Formula, Space group, Case, Theory, Remark, Result, lab value
UCdO4, Cmmm, +1.6% axial strain in the [001] direction, r²SCAN, -, strain energy Es 2.834 meV atom⁻¹; longitudinal stress in uniaxial tension (+) or compression (−) 3.955 GPa, -
In3Ga2NSb4, Imm2, -, r²SCAN, -, mean atomic volume 27.9 Å^3/atom, -
B2 PdIn, -, +3% biaxial strain parallel to (111), HSE, -, calculated E_gap 0.00 eV, "unstrained PdIn (B2, Pm-3m): band gap = 0 eV (a metal, no gap)"
C6H8Cl6Cu2N4, P-1, -2.4% biaxial strain parallel to (001), DFT-LDA, not the ground state, largest atomic spin magnetic moment 0.059 Bohr magnetons, -
C6H6IP, P2_1/m, -1.6% axial strain in the [010] direction, HSE06+D3, -, maximum first-shell bond length around phosphorus 1.722 Å, -
Pd6HfGe4, P-6m2, -, vdW-DF2, -, mean atomic volume 18.2 Å^3/atom, -
Ti2Se5S, Pm, -, rev-vdW-DF2, -, density of states N(E) averaged over approximately EF ± 0.2 eV 0.188 states/eV per atom, -
Hf3Pt4, I4/mmm, -, r²SCAN, -, density ρ 17.30 g/cc; mean nearest-neighbour distance 2.727 Å; unit-cell parameter a 3.501 Å; unit-cell parameter c 20.62 Å; mean first-shell distance at the Hf site 3.052 Å, -
TaCr2Mo8, C2/m, -, DFT-LDA, doubtful: it includes the strain energy of another functional's geometry, E_f 0.03 eV/atom, -
1T-NbSe2, -, +1.2% axial strain in the [1-100] direction, GFN1-xTB (tight binding), -, mean atomic volume 17.3 Å^3/atom, unstrained NbSe2 (P-6m2): volume = 22.24 Å³/atom (diffraction)
PtAg, Pmmn, -, EAM (force field), -, mean atomic volume 15.5 Å^3/atom, -
ZrCrW, P-4m2, -, PET-OMat-S (machine-learned potential), -, mean atomic volume 17.0 Å^3/atom, -
Li5HCl4, I4/mmm, "+2% uniaxial strain along [110], other dimensions held", GGA-PBEsol, -, calculated smallest direct gap 4.502 eV, -
Pb2HgTe2Cl2, C2/m, -, WC, doubtful, conduction-band effective mass 0.32 m0, -
Ta2Ni2Zn3, C2/m, -, r²SCAN, -, E_f -0.12 eV/atom, -
ZrTiPt2Si2, R3m, -, GGA-PBEsol, -, conduction-band effective mass 0.44 m0, -
Sr4Cd3Ga, Pmm2, -, PET-MAD-S 1.6 (machine-learned potential), -, polycrystalline shear modulus in the Voigt-Reuss-Hill approximation 10.57 GPa; modulus of elasticity (Hill average) 27.83 GPa; Poisson's ratio νH in the Hill approximation 0.316; longitudinal wave velocity of the polycrystalline aggregate 2.939 km s⁻¹; polycrystalline transverse sound velocity 1.524 km s⁻¹; elastic-constant Debye temperature TD 155.9 K, -
K4Li2AlGaP4, I222, +0.75% biaxial strain parallel to (001), r²SCAN, -, mean atomic volume 23.2 Å^3/atom, -
Co2NiSn, P4/mmm, on the lattice of Co2NiGa, PBEsol+SOC, -, magnetic moment per atom 0.51 μB per atom, -
Fe5Mn3, I4/mmm, -, r²SCAN, doubtful, mean atomic volume 13.0 Å^3/atom, -
Ba2Ca2LiZn, Amm2, -, r2SCAN-L, doubtful: it includes the strain energy of another functional's geometry, E_f -0.07 eV/atom, -
Mg4SSe3, Pmn21, -, HSE, -, calculated smallest direct gap 3.848 eV, -
Pb3Hg3SeTe5, Cm, -, HSE, -, calculated smallest direct gap 1.107 eV, -
Ru2Ni2Ge3Si, Pm, -, TPSS, -, density of states N(E) averaged over approximately EF ± 0.2 eV 0.342 states/eV per atom, -
RhGe4, P3121, -, r²SCAN, -, E_f -0.13 eV/atom, -
Sc4NiPt3Cu4Sn4, P-43m, +3% biaxial strain parallel to (001), PET-OMat-S (machine-learned potential), -, mean atomic volume 17.1 Å^3/atom, -
Rb2HgF6, Fm-3m, -0.8% axial strain in the [001] direction, r²SCAN, -, density ρ 5.044 g/cc; mean nearest-neighbour distance 2.302 Å; minimum distance from Hg to its nearest neighbors 2.076 Å; maximum first-shell bond length around mercury 2.102 Å; mean lateral strain ε_lat 0.460 %, -
CaZrP2O8, C2/m, -, HSE, -, mean atomic volume 13.3 Å^3/atom, -
WTiS4, Cm, -, r2SCAN+D3(BJ), -, mean bond length between the Ti site and its 6 nearest neighbours 2.431 Å, -
InAs, P6_3/mmc, -, SevenNet-l3i5 (machine-learned potential), -, bulk modulus B 59 GPa, "InAs (zincblende, F-43m): bulk modulus = 60 GPa"
Li7TaO6, R3, +4.5% shear deformation between [11-20] and [1-100], HSE, -, mean nearest-neighbour distance 1.911 Å; minimum distance from Ta to its nearest neighbors 1.974 Å; maximum first-shell bond length around tantalum 2.030 Å, -
C16H6Cl2N4, P2_1/c, at 6 gigapascals, r2SCAN+D4, -, mean atomic volume 9.0 Å^3/atom, "C16H6Cl2N4 (P21/c) at ambient pressure: volume = 11.69 Å³/atom (296 K, diffraction)"